Simulation summary

Compound & Space group & Case & Functional & Remark & Result & measured \\
\hline
Ti2SrBaO6 & P4/mmm, No. 123 & - & GGA-PBEsol & - & lattice constant a 3.935 Å; lattice constant c 7.866 Å; density 5.682 g/cm³; mean distance to the nearest neighbour 2.119 Å & - \\
MgZnNF & P-6m2 & -1% biaxial strain in the (0001) plane & SevenNet-0 (machine-learned potential) & - & lowest optical phonon at the zone centre (negative if imaginary) -87.13 cm⁻¹ & - \\
NaSmS2 & R-3m & - & LDA & - & lattice constant a 3.996 Å; lattice constant c 19.13 Å; density 4.473 g/cm³; mean distance to the nearest neighbour 2.774 Å & a = 4.057, c = 19.99 Å (powder, diffraction) \\
NaBaZrBiO6 & P4/nmm & - & GGA-PBE & - & volume 15 Å³ per atom & - \\
PbSnO2S & Amm2 & - & r²SCAN & - & theoretical band gap 0.0 eV & - \\
Ba2CsPI2 & P-6m2, No. 187 & - & LDA & - & theoretical smallest direct gap 1.207 eV & - \\
Mg2CdZnS4 & P3m1 & - & GGA-PBEsol & without LO-TO splitting & highest zone-center phonon 372 cm⁻¹ & - \\
Sn2S3Se & Imm2, No. 44 & -2.4% uniaxial strain parallel to [100] & r²SCAN & - & longest distance from Sn to its first shell of neighbours 2.705 Å; mean transverse strain 0.531 % & - \\
Al4P3As & P-4m2, No. 115 & ε_biax = +2.25% in the (001) plane, all other strains zero & HSE06@PBE & - & theoretical smallest direct gap 2.194 eV & - \\
GaSc2B3N6 & Cm, No. 8 & - & PET-MAD-S 1.6+D3(BJ) (machine-learned potential) & - & formation energy -1.0 eV per atom & - \\
LiHF2 & R-3m, No. 166 & - & SevenNet-0 (machine-learned potential) & - & volume 9 Å³ per atom & - \\
Ga2AlInS6 & Cm, No. 8 & -1.5% uniaxial strain parallel to [010] & PET-OMat-S (machine-learned potential) & - & volume 21 Å³ per atom & - \\
Sn5MgO6 & P4mm, No. 99 & +0.8% (001) biaxial strain & PBE+D3(BJ) & - & electron effective mass 0.34 electron masses & - \\
CdMn3Te4 & P-3m1 & at 1.5 GPa & GGA-PBE & - & magnetic moment 0.6 μB per atom & - \\
Ti3ZrN4 & Cmmm, No. 65 & +3% [100] uniaxial strain, lateral dimensions fixed & r²SCAN & - & theoretical band gap 0.0 eV & - \\
anatase HfO2 & - & +0.5% (001) biaxial strain & vdW-DF & without LO-TO splitting & highest zone-center phonon 621 cm⁻¹ & unstrained HfO2 (P21/c): highest zone-centre phonon = 773 cm⁻¹ (Raman scattering) \\